We ran DFT-PBEsol on WMo$_{5}$ [Cmmm, orthorhombic] and found that its average volume per atom is 15.4 Å³ per atom.

When HfTi3Pd2 [P4mm] is calculated with DFT-PBEsol, the second-order elastic constant C$_{33}$ is 179.6 GPa, the second-order elastic constant C$_{44}$ is 85.76 GPa, the intraband plasma frequency ω$_{p}$ (isotropic average) is 4.201 eV, the Drude ħω_p (ab-plane component) is 4.507 eV, the intraband plasma energy for polarisation parallel to the c axis is 3.508 eV and the direction-averaged ρλ is 12.16 10⁻¹⁶ Ω m².

We ran DFT-PBEsol on Ni$_{2}$AuCd [P4/mmm, tetragonal] (+0.5% uniaxial strain along [100]) and found that its average volume per atom is 14.0 Å³ per atom.

When Zn3N2 [C2/m] is calculated with DFT-HSE06 (remark: without LO-TO splitting), the top zone-centre optical mode is 614 cm⁻¹.

We ran DFT-HSE06 on MgZn$_{3}$S$_{2}$Te$_{2}$ [R3m, rhombohedral] and found that its theoretical band gap is 1.42 eV.

When Al7P4As3 [R3m] is calculated with GFN1-xTB (tight binding), the average volume per atom is 21.5 Å³ per atom.

We ran DFT (LDA) on Ta$_{5}$Fe [P4/mmm, tetragonal] (+2.4% biaxial strain in the (100) plane) and found that its mean density of states in a window of roughly ±0.2 eV centred on E$_{F}$ is 0.913 states/eV per atom, its spin polarization ratio near the Fermi energy is 4.23 % and its max. atomic spin moment m$_{s}$ is 0.518 μ_B.

We ran DFT-r2SCAN on GaAlP2 [P2/m] and found that its lowest zone-center optical phonon frequency (negative if imaginary) is 81.80 cm⁻¹, its direction-averaged lattice contribution to the thermal conductivity at 300 K is 36.49 W/(m K) and its Tr(κ$_{L}$)/3 at 300 K with zero isotopic mass variance is 37.34 W/(m K).

We ran DFT-r2SCAN on CsScS$_{2}$ [R$\bar{3}$m, rhombohedral] and found that its average volume per atom is 26.0 Å³ per atom.

We ran DFT-PBEsol on Hf2CrPd [Fm-3m] (remark: without LO-TO splitting) and found that its top zone-centre optical mode is 199 cm⁻¹.

We ran DFT-r2SCAN on Ba$_{2}$Rh$_{2}$Si$_{3}$Ge$_{3}$ [C2, monoclinic] (-1.5% uniaxial strain along [001]) and found that its longest Si bond length in the first coordination shell is 2.700 Å and its mean lateral strain ε$_{lat}$ is 0.447 %.

We ran DD-r2SCANH on CsRbI2 [P4/mmm] and found that its theoretical band gap is 5.94 eV.

When Nb$_{2}$Os$_{3}$Sn$_{2}$ [R3m, rhombohedral] is calculated with GW (G₀W₀@HSE06), the theoretical band gap is 0.31 eV.

We ran DD-RSH-CAM on antifluorite lithium oxide (+1% uniaxial strain along [001], other dimensions held) and found that its theoretical direct gap E$_{g}$,dir is 9.091 eV.

We ran DFT-r2SCAN on Mg2AlGeP [P21/m] and found that its mean radius of the first coordination shell around the magnesium site is 2.890 Å.

When hexagonal WSi2 [P6222] (+1.6% uniaxial strain along [11-20], other dimensions held) is calculated with DFT-PBEsol (remark: without LO-TO splitting), the top zone-centre optical mode is 415 cm⁻¹. In experiments on WSi2 (I4/mmm), the highest zone-centre phonon is 450 cm⁻¹ (film, Raman scattering).